Within DFT-PBEsol, ScRhGeAl₄ (P4/mmm) (remark: without LO-TO splitting) is found to have a top optical phonon of 367 cm-1. Within vdW-DF3-opt1, HfW₄Si₃C₈ (P3m1) is found to have a density of states within about 0.4 eV of the Fermi level of 0.442 states/eV per atom. RbLaS₂ (R-3m) was studied in PBEsol+D3, where its hole mass (harmonic mean over directions) equals 0.724 m_e, its shear modulus (Hill average) equals 23.33 GPa, its Young's modulus (Hill average) equals 58.65 GPa, its elastic constant C11 equals 78.08 GPa and its elastic constant C12 equals 24.05 GPa. Mn₃AlB₄ (Pmmm) was studied in DFT (LDA), where its net moment equals 0.24 μB/atom. Within PET-OMAD-S (machine-learned potential), Zr₆FeGaSn (P-6) (biaxially strained by -2% in the (0001) plane) is found to have an energy relative to the unstrained cell of 5.220 meV/atom and a mean in-plane stress, positive in tension of -1.816 GPa. AlB₄N₅ (I-4m2) (biaxially strained by -0.5% in the (100) plane) was studied in DFT-r2SCAN, where its hole mass (harmonic mean over directions) equals 0.959 m_e, its energy relative to the unstrained cell equals 1.065 meV/atom and its mean in-plane stress, positive in tension equals -4.576 GPa. Within DFT-r2SCAN, K₂CuC₂O₆ (Fdd2) (at 6 GPa) is found to have a volume of 12.2 Å³/atom. Experiment gives K2CuC2O6 (Fdd2) at ambient pressure a volume of 14.11 Å³/atom (diffraction). W3Pt2 (P63/mmc) was studied in SevenNet-0 (machine-learned potential), where its energy of formation equals 0.50 eV/atom. cobalt(III) chloride (R-3) was studied in GW (G0W0 from HSE06), where its onset of strong absorption (10 per μm) equals 4.697 eV, its reflectance at 589 nm equals 13.36 %, its refractive index at 589 nm equals 2.152, its extinction coefficient at 589 nm equals 0.000, its refractive index at 193 nm equals 2.186 and its extinction coefficient at 193 nm equals 1.571. TiNiCo₂ (P4/mmm) was studied in DFT-PBEsol, where its density of states within about 0.2 eV of the Fermi level equals 0.945 states/eV per atom, its mean Fermi velocity equals 2.384 10⁵ m/s, its spin polarisation near the Fermi level equals -51.83 %, its largest spin moment on one atom equals 0.874 μB, its magnetocrystalline anisotropy (positive for an easy axis) equals 0.026 meV/atom and its magnetocrystalline anisotropy per volume (positive for an easy axis) equals 0.370 MJ/m³. Ta₃VMn₄Co₈ (Pm-3m) (biaxially strained by +1.5% in the (111) plane) was studied in CHGNet 0.3.0 (machine-learned potential), where its volume equals 12.8 Å³/atom. Within DFT-r2SCAN, MgSc₅Ni₃Ag₃ (Imm2) is found to have a volume of 17.6 Å³/atom. Within DFT-PBEsol, Cd3S2Se (R3m) is found to have an energy of formation of -0.61 eV/atom. Ti₂CoN₂ (I4/mmm) (keeping the Hf₂CoN₂ lattice) was studied in DFT-PBEsol (remark: doubtful), where its net moment equals 0.14 μB/atom. Within DFT-r2SCAN, RuAgF₆ (P-31c) (at 10 GPa) is found to have a volume of 11.8 Å³/atom. Within rMS-RPBEl, Ti₃Co₂Cu (P4/mmm) (+2.25% shear, axes [001] and [100]) is found to have a density of states within about 0.2 eV of the Fermi level of 1.182 states/eV per atom. Sn5OTe4 (R-3m) was studied in MACE-MPA-0 (machine-learned potential), where its volume equals 28.8 Å³/atom. C₂₀H₁₆ (P-1) (at 4.5 GPa) was studied in r2SCAN+D3(BJ) (remark: doubtful), where its mean electron mass equals 2.99 m_e. Within PET-MAD-S 1.6 (machine-learned potential), PtAgF₆ (R-3) is found to have a lowest optical phonon at the zone centre (negative if imaginary) of 86.42 cm⁻¹. Within DFT-PBEsol, GdCo₂Ge₂ (I4/mmm) (remark: not the ground state; without LO-TO splitting) is found to have a top optical phonon of 306 cm-1. Zr₃HfSe₂Te₆ (P2/m) (biaxially strained by -1.2% in the (010) plane) was studied in v2-sregTM, where its density of states within about 0.4 eV of the Fermi level equals 0.252 states/eV per atom. CrTa₄NbGe₆ (P2/m) was studied in DFT-HSE06, where its net moment equals 0.25 μB/atom. Within DFT-PBEsol, Sc₃Ag₃VTe₈ (R-3m) (remark: without LO-TO splitting) is found to have a top optical phonon of 234 cm-1. Zr₈Ru₃Zn (P4/mmm) was studied in DFT-HSE06 (remark: without LO-TO splitting), where its top optical phonon equals 257 cm-1.